Formula  Space group  System  Functional  Remark  Result  experiment
Hf6PtSn  P-3  -  SOGGA11  -  computed Eg 0.00 eV  -
tetragonal HfVRuNi  P4mm  -  DFT-PBEsol  -  V/N 14.2 Å³ per atom  -
trigonal In2Al4Sb3As3  P3m1  -  PET-OMat-S (machine-learned potential)  -  minimum optical phonon frequency ω_min at the Γ point (imaginary modes negative) 24.46 cm⁻¹  -
Fe3CuPtNi7  Pmmm  -  DFT-PBEsol  -  unit cell dimension a 3.527 Å; b 3.554 Å; lattice constant c 10.68 Å; D_calc 10.38 g/cm^3; ⟨dNN⟩ 2.463 Å  -
tetragonal Sc2MnPt9  I4/mmm  I4/mmm order with 56% unlike pairs  DFT-PBEsol  -  DOS within ~0.4 eV of EF 0.689 states/eV per atom; spin polarization P close to the Fermi level 16.39 %; maximum atom-resolved spin moment 3.779 μB; energy difference ΔE with respect to the P4/mmm ordered configuration 2.028 meV/atom  -
C10H5ClO3  P-1  at 2 GPa  r2SCAN+D3(BJ)  -  largest Cl–ligand distance in the first coordination shell 1.731 Å; volume change -10.01 %  -
monoclinic MnAu6Zn  C2/m  -  PBEsol+DMFT  -  computed Eg 0.00 eV  -
orthorhombic ScPd2Sb  Immm  -  DFT-PBEsol  -  V/N 17.3 Å³ per atom  -
Na2ThAs2  P-3m1  -  hybrid DFT (HSE06)  -  V/N 26.3 Å³ per atom  -
monoclinic CoPt2Ni8  C2/m  +0.5% biaxial strain in the (010) plane  DFT-PBEsol  -  DOS within ~0.4 eV of EF 1.383 states/eV per atom; spin polarization P close to the Fermi level -57.88 %; maximum atom-resolved spin moment 1.885 μB; strain energy per atom 0.495 meV/atom; average in-plane stress (tensile positive) 1.299 GPa  -
monoclinic S  C2/c  -  HSE06+D3  -  unit cell dimension a 5.591 Å; b 8.138 Å; lattice constant c 5.389 Å; D_calc 1.966 g/cm^3; ⟨dNN⟩ 1.970 Å; conventional-cell β 117.9 deg  a = 12.533, b = 10.275 Å (single crystal, 163 K, single-crystal X-ray diffraction, on the paper's own axes), density = 2.103 g/cm³ (S10, 163 K)
tetragonal Ca2MnO3Br  P4/nmm  -  rVV10  not the ground state  magnetic moment 0.57 μB/atom  -
rhombohedral VSi4C5  R3m  -  MACE-MPA-0 (machine-learned potential)  -  G_Hill 107.5 GPa; E_VRH 272.1 GPa; elastic stiffness c11 369.1 GPa; elastic stiffness c12 122.1 GPa; elastic stiffness c13 99.14 GPa; elastic stiffness c33 360.9 GPa  -
hexagonal TaNiGa  P-62m  -1% biaxial strain in the (0001) plane  DFT-PBEsol  -  DOS within ~0.2 eV of EF 0.441 states/eV per atom; strain energy per atom 2.024 meV/atom; average in-plane stress (tensile positive) -2.310 GPa  -
orthorhombic TiNb2MoS8  Imm2  at 0.5 GPa  r2SCAN+D3(BJ)  -  unit cell dimension a 3.270 Å; b 24.05 Å; lattice constant c 5.724 Å; D_calc 4.324 g/cm^3; ⟨dNN⟩ 2.434 Å; shortest Nb–X distance (X in the first shell) 2.456 Å  -
rhombohedral FeCo3Pt3  R3m  -  EAM (force field)  -  incompressibility 206 GPa  -